1. ordered Hf0.75Ti0.25O2 (#71): CHGNet 0.3.0 (machine-learned potential) (remark: doubtful: the cell and its end members may not have kept one structure) energy of mixing from TiO2 and HfO2 in the P42/mnm structure 11.62 meV/atom
2. α-GeSe (Pnma), sheet, 3 layers: rev-vdW-DF2 ionization energy 4.7 eV; vs lab value: GeSe (orthorhombic (GeS-type, Pnma)): ionisation energy = 5.47 eV (photoemission)
3. B4 MgSe: LDA volume 26 Å³/atom
4. Sn3N4 (P31c), S substituting for N (site 4 of 4), 1 in 16: r2SCAN substitution energy 0.0 eV
5. AgInSeS (#24): PBE density 5.135 g/cm³, mean distance to the nearest neighbour 2.561 Å, lattice constant a 5.991 Å, lattice constant b 6.105 Å, lattice constant c 11.80 Å, mean distance from Se to its 4 nearest neighbours 2.658 Å
6. MgSc (R-3m), neutral Mg vacancy, 32-atom cell, Sc-rich: PBEsol formation energy 1.7 eV
7. AlGa2P3 (#119), neutral V_P center (next to 2 Al and 2 Ga), 30-atom cell: r2SCAN largest spin moment on one atom 0.108 μB
8. SiGe (P3m1), (11-20) surface, 5.9 Å film, hydrogen-capped: PBE computed band gap 1.5 eV; vs lab value: Si0.5Ge0.5 (alloy, amorphous): optical gap = 1.43 eV (film, hydrogenated a-Si,Ge:H, about 50 at.% Ge, magnetron sputtered, Tauc plot)
9. Ag2CuSn(010) slab (#11), 4.5 Å film: PBEsol (remark: doubtful: the k-mesh, or the interpolation on it, may be too coarse) density of states within about 0.2 eV of the Fermi level 0.446 states/eV per atom
10. ordered Hf0.5Ti0.5O2(100) slab (#4), 14.6 Å film: PET-OMat-S (machine-learned potential) surface energy 1.2 J/m2
11. TaNiSi(110) slab (#216), 4.0 Å film: SevenNet-l3i5 (machine-learned potential) surface energy 1.9 J/m2
12. 1T-CrTe2 (P-3m1), sheet, 1 layer: RPBE density of states within about 0.2 eV of the Fermi level 0.576 states/eV per atom, spin polarisation near the Fermi level 66.19 %, largest spin moment on one atom 2.553 μB
13. orthorhombic NiGe: PBEsol volume 13 Å³/atom; vs lab value: volume = 13.40 Å³/atom (diffraction)
14. beta-FeB (Pnma), (001) surface, 4.0 Å film: PBEsol density of states within about 0.2 eV of the Fermi level 0.371 states/eV per atom, spin polarisation near the Fermi level -43.48 %, largest spin moment on one atom 2.390 μB
15. GaSc2AlB2N6 (Cm): PET-OMAD-S+D3(BJ) (machine-learned potential) volume 10 Å³/atom
16. MgZn2O3 (#4), La_Mg center, 1 in 4: PBEsol computed widest gap near the Fermi level 1.145 eV, computed gap between filled and empty levels 0.000 eV; vs lab value: MgZn2O3 (alloy, P63mc): band gap = 3.99 eV (film, optical transmission)
17. tetragonal CrB(110) slab (#141), 6.1 Å film: r2SCAN work function 5.1 eV; vs lab value: CrB (Cmcm): work function = 3 eV (thermionic emission)
18. SnMoS2Se2 (Pm): PET-OMAD-S (machine-learned potential) (remark: doubtful: it includes the strain energy of another functional's geometry) formation energy -0.3 eV/atom
19. Ba2OI2 (Ibam), P substituting for O, 1 in 10: r2SCAN substitution energy 5.8 eV
20. gamma-LiAlO2(001) slab, 7.8 Å film: PBEsol+D3 ionization energy 6.4 eV
21. SnSi5Ge6 (P3m1), neutral Ge vacancy (site 5 of 6), 48-atom cell: r2SCAN+rVV10 (remark: doubtful: the moment doesn't fit the electron count, so bands are partly filled on this k-mesh) net spin moment of the cell 1.556 μB, largest spin moment on one atom 0.200 μB
22. Fe4Ni(110) slab (#87), 13.5 Å film: PBE mean distance to the nearest neighbour 2.449 Å, distance between the film's outermost nuclei 12.44 Å, shortest distance between two atoms 2.418 Å
23. tetradymite-type Sb2SeTe2, 2D slab, 2 layers: PBE+D3(BJ) electron affinity 4.3 eV
24. FeB-type TiSi (Pnma): AM05 density of states within about 0.2 eV of the Fermi level 0.312 states/eV per atom